DFT results

ThOTe [P4/nmm, No. 129]
functional: DFT-LDA
formation energy per atom: -2.8 eV per atom

Ag2WO4 [Pnn2]
functional: revTPSS
formation energy per atom: -1.1 eV per atom
experimental value: Ag2WO4 (phase not stated): formation enthalpy -965.71 kJ/mol, or -1.4298 eV/atom

HgIn2Se4 [I-4]
functional: DFT-LDA
calculated smallest direct band-gap energy E$_{g}$,dir: 0.40 eV
experimental value: band gap 1.58 eV (experimental column of Table 2)

InAlP2 [I-42d]
functional: optB86b-vdW
cell volume per atom: 23 Å3/atom

alpha-MoSi$_{2}$
functional: LAK
shear modulus of a randomly oriented polycrystal: 192 GPa
Young's modulus of a randomly oriented polycrystal: 445 GPa
ν (polycrystalline): 0.155
single-crystal elastic constant C11: 415 GPa
single-crystal elastic constant C12: 111 GPa
single-crystal elastic constant C13: 88.7 GPa
experimental value: shear modulus 162.9 GPa (tetragonal, 298 K, about 95% dense, 5.966 g/cc), Young's modulus 407 GPa (ceramic, sintered), Poisson's ratio 0.165 (tetragonal), C11 417 GPa, C12 115 GPa (C11b, single crystal, 0 K values), C13 87.5 GPa (C11b, single crystal, 0 K values)

alpha-Ti$_{3}$AlC$_{2}$
functional: r2SCAN meta-GGA
incompressibility: 167 GPa
experimental value: bulk modulus 165 GPa (295 K)

marcasite-type OsP$_{2}$, on the r2SCAN structure
functional: PBE0
calculated smallest direct band-gap energy E$_{g}$,dir: 2.48 eV

calcium ferrite-type SrIn$_{2}$O$_{4}$
functional: GGA-PBE
formation energy per atom: -1.9 eV per atom

LuNi2B2C [I4/mmm]
functional: BEEF-vdW
shear modulus of a randomly oriented polycrystal: 71.9 GPa
Young's modulus of a randomly oriented polycrystal: 191 GPa
ν (polycrystalline): 0.326
single-crystal elastic constant C11: 266 GPa
single-crystal elastic constant C12: 154 GPa
single-crystal elastic constant C13: 125 GPa
experimental value: C11 293.9 GPa (77 K, ultrasonic phase method), C12 163.4 GPa (77 K, ultrasonic phase method)

CaFeSi$_{2}$O$_{6}$ [C2/c, No. 15]
functional: B3LYP
site-resolved spin magnetic moment of Fe: 3.45 μB

beta-FeB [Pnma]
functional: BEEF-vdW
site-resolved spin magnetic moment of Fe: 1.65 μB
experimental value: ordered moment 1.1 μB (for Fe, 4 K, magnetisation)

schreibersite (Fe$_{3}$P)
functional: GGA-PBEsol
lattice parameter a: 8.896 Å
c-axis lattice parameter: 4.313 Å
experimental value: a = 9.107, c = 4.46 Å (tetragonal)

antifluorite Mg$_{2}$Si
functional: vdW-DF2
cell volume per atom: 22 Å3/atom
experimental value: volume 21.22 Å³/atom (diffraction)

BeAl2O4 [Pnma]
functional: vdW-DF-cx
lattice parameter a: 9.446 Å
lattice parameter b: 5.500 Å
c-axis lattice parameter: 4.447 Å
experimental value: a = 9.404, b = 5.476, c = 4.427 Å (diffraction, on the paper's own axes)

K2EuGeSe5 [P21/c]
functional: HSEsol
lattice parameter a: 11.679 Å
lattice parameter b: 9.950 Å
c-axis lattice parameter: 8.815 Å
unit cell parameter beta: 90.96 degrees

aeschynite-type CaTa$_{2}$O$_{6}$
functional: r2SCANh
formation energy per atom: -3.3 eV per atom

MnP-type IrSi [Pnma, No. 62]
functional: BEEF-vdW
lattice parameter a: 5.591 Å
lattice parameter b: 3.249 Å
c-axis lattice parameter: 6.341 Å
experimental value: a = 5.558, b = 3.211, c = 6.273 Å (diffraction, on the paper's own axes)

C15 GdPt$_{2}$
functional: vdW-DF3-opt2
formation energy per atom: -1.1 eV per atom
experimental value: formation enthalpy -299.9 kJ/mol, or -1.036 eV/atom (powder, direct synthesis calorimetry)

SmNbO4 [C2/c]
functional: PBE0
lattice parameter a: 7.182 Å
lattice parameter b: 11.196 Å
c-axis lattice parameter: 5.135 Å
unit cell parameter beta: 131.51 degrees
experimental value: b = 11.18 Å (powder XRD, on the paper's own axes)

orthorhombic ZnSb [Pbca, No. 61]
functional: HSEsol
calculated smallest direct band-gap energy E$_{g}$,dir: 1.01 eV

cubic BaZrO$_{3}$ [Pm$\bar{3}$m, No. 221], on the r2SCAN structure
functional: r2SCAN with independent particles and HSE06's gap, at 589 nm
RI: 2.08
birefringence Δn: 0.000

cubic NaClO$_{3}$
functional: PBE+D3
single-crystal elastic constant C33: 54.9 GPa
single-crystal elastic constant C44: 12.3 GPa
single-crystal elastic constant C66: 12.3 GPa
experimental value: C44 11.8 GPa (cubic, single crystal)

cubic Na$_{2}$S
functional: PET-OMATPES (a learned potential that was trained on r2SCAN), at its own relaxed structure and not DFT's
formation energy per atom: -1.3 eV per atom
experimental value: formation enthalpy -366.1 kJ/mol (cubic, 298 K)

α-NiS
functional: r2SCAN meta-GGA
site-resolved spin magnetic moment of Ni: 1.21 μB
experimental value: ordered moment 1.66 μB (for Ni, 4.2 K, neutron powder diffraction)

tolbachite (CuCl$_{2}$)
functional: optB88-vdW
lattice parameter a: 6.963 Å
lattice parameter b: 3.316 Å
c-axis lattice parameter: 6.659 Å
unit cell parameter beta: 121.31 degrees
experimental value: a = 6.799, b = 3.294, c = 6.772 Å (monoclinic layered, 2.55 K, neutron powder diffraction, on the paper's own axes)

Mn$_{2}$SiO$_{4}$ olivine
functional: r2SCAN0
incompressibility: 136 GPa
experimental value: bulk modulus 128 GPa (300 K, isothermal, isotropic average)

stibnite Sb$_{2}$S$_{3}$
functional: optB86b-vdW
single-crystal elastic constant C33: 54.8 GPa
single-crystal elastic constant C44: 31.2 GPa
single-crystal elastic constant C66: 8.1 GPa

rock-salt RbBr [Fm$\bar{3}$m, No. 225]
functional: r2SCAN meta-GGA
single-crystal elastic constant C33: 34.4 GPa
single-crystal elastic constant C44: 4.0 GPa
single-crystal elastic constant C66: 4.0 GPa
experimental value: C44 3.9 GPa (single crystal, 298 K, adiabatic)

tetragonal TlSe [I4/mcm, No. 140], on the r2SCAN+rVV10 structure
functional: HSE06 with spin-orbit coupling
calculated smallest direct band-gap energy E$_{g}$,dir: 0.88 eV
experimental value: smallest direct gap 1.05 eV (along c, polarised optical measurement)

HgCr$_{2}$S$_{4}$ [Fd$\bar{3}$m, No. 227]
functional: r2SCAN+D3
remark: D3 may have made this false
formation energy per atom: -0.9 eV per atom

Re$_{2}$P [Pnma, No. 62]
functional: HSEsol
cell volume per atom: 13 Å3/atom
experimental value: volume 13.62 Å³/atom (diffraction)

natrotantite (Na$_{2}$Ta$_{4}$O$_{11}$)
functional: r2SCAN meta-GGA
binding energy per atom relative to free atoms: 6.80 eV per atom